DFT results

## hafnium vanadium germanide (Hf2VGe2) (P4/mbm)
PET-OMat-S (machine-learned potential) results
volume: 17.4 Å³/atom

## yttrium ruthenium thallium germanide (Y3RuTl3Ge2) (P-62m)
HSE06 results
volume: 22.7 Å³/atom

## wurtzite indium arsenide
r²SCAN results
volume: 28.5 Å³/atom
measured: InAs (F-43m): volume = 27.79 Å³/atom (diffraction)

## intermetallic HfAg5 (P4/mmm)
PBEsol results
volume: 17.3 Å³/atom

## NiCo3Si8 (Cmmm), -2.4% biaxial strain in the (001) plane
PET-OMAD-S (machine-learned potential) results
volume: 12.2 Å³/atom

## GeSb4Se7 (P-3m1), at a pressure of 4 GPa
LDA results
volume: 23.0 Å³/atom

## hafnium niobium fluoride (HfNbF6) (Fm-3m)
PBEsol results
volume: 17.4 Å³/atom

## Zn2Si2P3Bi (C2)
PBEsol results
volume: 21.0 Å³/atom

## Mg2CdZnO4 (Cmmm)
LDA results
volume: 10.2 Å³/atom

## tantalum tungsten selenide (TaW3Se8) (Imm2)
GFN1-xTB (tight binding) results
volume: 18.5 Å³/atom

## zirconium manganese gallium silicide (ZrMn6GaSi5) (P-6m2)
PBEsol results
volume: 12.6 Å³/atom

## CuDyOSe (P4/nmm), -0.75% (100) biaxial strain
MACE-MPA-0 (machine-learned potential) results
volume: 16.4 Å³/atom

## Ti4W5 (P-3m1)
EAM (force field) results
volume: 16.6 Å³/atom

## Sc2NbVO8 (I-4m2)
HSE06 results
volume: 12.3 Å³/atom

## Cd2Mg2Cs4Sb3As (Fmm2), at a pressure of 1.5 GPa
r²SCAN results
volume: 33.4 Å³/atom

## hafnium tantalum vanadium carbide (HfTaV2C4) (C2/m)
PET-OMat-S (machine-learned potential) results
volume: 10.4 Å³/atom